Calculated properties

r2SCAN run on L12 yttrium trialuminide finished: unit-cell parameter a = 4.242 Å, density ρ = 3.694 g/cm^3, average nearest-neighbor distance = 3.000 Å [experimental value: YAl3 (phase not stated): density = 3.613 g/cm³ (X-ray density)]
WC run on Rh2CdSn [Fm-3m, #225] finished: density of states N(E) averaged over approximately E_F ± 0.2 eV = 0.614 states/eV per atom, Fermi-surface average of v_F = 3.791 10⁵ m/s
r2SCAN run on MnFe3 [P4/mmm, #123], +3% biaxial strain in the (100) plane finished: density of states N(E) averaged over approximately E_F ± 0.2 eV = 0.622 states/eV per atom, Fermi-surface average of v_F = 3.193 10⁵ m/s, degree of spin polarisation around E_F = 21.24 %, highest spin magnetic moment among all atomic sites = 2.617 Bohr magnetons
HSE06 run on titania [P3121, #152], on the lattice of SnO2 finished: theoretical E_g (direct) = 5.312 eV [experimental value: unstrained TiO2 (anatase, I41/amd): smallest direct gap = 3.5 eV]
PBE0 run on lanthanum orthophosphate [P6222, #180] finished: theoretical E_g (direct) = 7.924 eV [experimental value: LaPO4 (P21/c): optical gap = 8.0 eV (host exciton creation energy near 10 K)]
HSE06 run on Si2N2O [Cmc21] finished: theoretical band gap = 6.5 eV
PBEsol run on ordered Hf0.5Zr0.5N [R-3m, #166], -2.25% biaxial strain in the (0001) plane finished: volume per atom = 11 Å^3/atom
r2SCAN run on ordered Hf0.5Ti0.5N [P4/mmm, #123] finished: density of states N(E) averaged over approximately E_F ± 0.2 eV = 0.397 states/eV per atom, Fermi-surface average of v_F = 7.640 10⁵ m/s